Computed values

At the GGA-PBEsol level, tetragonal Zr2NbAu (space group P4/mmm) shows a density of states within about 0.2 eV of the Fermi level of 1.007 states/eV per atom, a mean Fermi velocity of 3.689 10⁵ m/s, a shear modulus (Hill average) of 40.65 GPa, a Young's modulus (Hill average) of 111.2 GPa, an elastic constant C11 of 175.2 GPa and an elastic constant C12 of 140.1 GPa.
According to SOGGA, rock-salt NbC (space group Fm-3m) has a density of states within about 0.2 eV of the Fermi level of 0.352 states/eV per atom, a mean Fermi velocity of 8.307 10⁵ m/s, a Drude plasma energy (mean over directions) of 7.657 eV and a resistivity times mean free path, ρλ (mean over directions) of 7.050 10⁻¹⁶ Ω m².
According to HSE03, cubic ScCo2Hf (space group Fm-3m) has a density of states within about 0.2 eV of the Fermi level of 0.391 states/eV per atom, a spin polarisation near the Fermi level of 37.25 % and a largest spin moment on one atom of 1.511 μB.
According to LDA, cubic LuRu3B (space group Pm-3m) has a density of states within about 0.2 eV of the Fermi level of 1.363 states/eV per atom, a shear modulus (Hill average) of 105.5 GPa, a Young's modulus (Hill average) of 275.4 GPa, an elastic constant C11 of 443.4 GPa, an elastic constant C12 of 132.0 GPa and an elastic constant C44 of 80.91 GPa.
According to r²SCAN, hexagonal ZrTaAlC (space group P63mc) (same cell size and shape as TiTaAlC) has a density of states within about 0.2 eV of the Fermi level of 0.287 states/eV per atom.
At the r²SCAN level, tetragonal Y4FeRuNi2 (space group I4/mmm) (-0.75% biaxial strain parallel to (110)) shows a density of states within about 0.2 eV of the Fermi level of 0.389 states/eV per atom, an energy relative to the unstrained cell of 1.349 meV/atom and a mean in-plane stress, positive in tension of -1.552 GPa.
According to r²SCAN+D3(BJ), rhombohedral Li2Ga2S3Se (space group R3m) has a density of states within about 0.2 eV of the Fermi level of 0.503 states/eV per atom.
At the LDA level, rhombohedral Mn2InSbO6 (space group R3) (same cell size and shape as Mg2InSbO6) shows a density of states within about 0.2 eV of the Fermi level of 0.258 states/eV per atom, a spin polarisation near the Fermi level of 94.25 % and a largest spin moment on one atom of 4.427 μB. In experiments on unstrained Mn2InSbO6 (alloy, R3), the ordered moment is 3.2 μB (for Mn, 2 K, neutron powder diffraction).
At the GGA-PBEsol level, LaPtCu2 (space group R3m) shows a density of states within about 0.2 eV of the Fermi level of 0.462 states/eV per atom, a mean Fermi velocity of 4.331 10⁵ m/s, a shear modulus (Hill average) of 34.28 GPa, a Young's modulus (Hill average) of 92.01 GPa, an elastic constant C11 of 161.1 GPa and an elastic constant C12 of 72.92 GPa.
According to HSE12s+SOC, orthorhombic TaMoN2 (space group Pmn21) has a density of states within about 0.2 eV of the Fermi level of 0.345 states/eV per atom.
At the LDA level, tetragonal PbSiAs2 (space group I-42d) shows a density of states within about 0.2 eV of the Fermi level of 0.049 states/eV per atom.
According to HISS, Pt2AgAu (space group P2/m) has a density of states within about 0.2 eV of the Fermi level of 0.317 states/eV per atom and a mean Fermi velocity of 9.359 10⁵ m/s.
According to HSE06, orthorhombic WMoRuPt (space group Pmmm) (same cell size and shape as NbMoRuPt) has a density of states within about 0.2 eV of the Fermi level of 0.429 states/eV per atom and a mean Fermi velocity of 7.120 10⁵ m/s.
At the PBEsol+SOC level, orthorhombic TaPt (space group Amm2) (same cell size and shape as MoPt) shows a density of states within about 0.2 eV of the Fermi level of 0.878 states/eV per atom.
At the BEEF-vdW level, orthorhombic ordered Sr0.5Ca0.5Cd (space group Amm2) (same cell size and shape as SrCaAg2) shows a density of states within about 0.2 eV of the Fermi level of 0.896 states/eV per atom and a mean Fermi velocity of 3.997 10⁵ m/s.
At the GGA-PBEsol level, tetragonal CrAg8 (space group I4/mmm) shows a density of states within about 0.2 eV of the Fermi level of 0.307 states/eV per atom, a spin polarisation near the Fermi level of -9.97 %, a shear modulus (Hill average) of 35.58 GPa, a Young's modulus (Hill average) of 96.89 GPa, an elastic constant C11 of 177.4 GPa and an elastic constant C12 of 68.26 GPa.
At the GGA-PBEsol level, monoclinic BaCaPd (space group P21/m) shows a density of states within about 0.2 eV of the Fermi level of 0.503 states/eV per atom, a shear modulus (Hill average) of 9.68 GPa, a Young's modulus (Hill average) of 25.02 GPa, a Poisson's ratio (Hill average) of 0.292, a longitudinal speed of sound in a polycrystal of 2.727 km/s and a transverse speed of sound in a polycrystal of 1.479 km/s.
At the r²SCAN level, rhombohedral BaIr2Cu (space group R3m) (-3.6% biaxial strain parallel to (0001)) shows a density of states within about 0.2 eV of the Fermi level of 0.930 states/eV per atom, a mean Fermi velocity of 2.913 10⁵ m/s, an energy relative to the unstrained cell of 72.85 meV/atom and a mean in-plane stress, positive in tension of -14.80 GPa.
At the optB88-vdW level, trigonal HfSnSe2Te2 (space group P-3m1) shows a density of states within about 0.2 eV of the Fermi level of 0.371 states/eV per atom.
According to LDA, TaTi2SiC4 (space group P3m1) (-0.8% uniaxial strain along [0001]) has a density of states within about 0.2 eV of the Fermi level of 0.295 states/eV per atom, an energy relative to the unstrained cell of 0.426 meV/atom and a uniaxial stress, positive in tension of -1.487 GPa.
At the HSE12s+SOC level, tetragonal ordered Ta0.5Nb1.5Se (space group P4mm) (-1.5% biaxial strain parallel to (001)) shows a density of states within about 0.2 eV of the Fermi level of 0.536 states/eV per atom.
According to GGA-PBEsol, CaAu2Si (space group R-3m) (on the lattice of CaCu2Si) has a density of states within about 0.2 eV of the Fermi level of 0.402 states/eV per atom, a mean Fermi velocity of 8.069 10⁵ m/s, a Drude plasma energy (mean over directions) of 7.011 eV, a Drude plasma energy (in the basal plane) of 8.196 eV, a Drude plasma energy (along c) of 3.623 eV and a resistivity times mean free path, ρλ (mean over directions) of 9.631 10⁻¹⁶ Ω m².
According to r²SCAN, rhombohedral InB4P3As2 (space group R3m) (at 1.5 gigapascals) has a density of states within about 0.2 eV of the Fermi level of 0.148 states/eV per atom.
At the rMS-RPBEl level, hexagonal CoAl2Si (space group P63/mmc) shows a density of states within about 0.2 eV of the Fermi level of 0.385 states/eV per atom.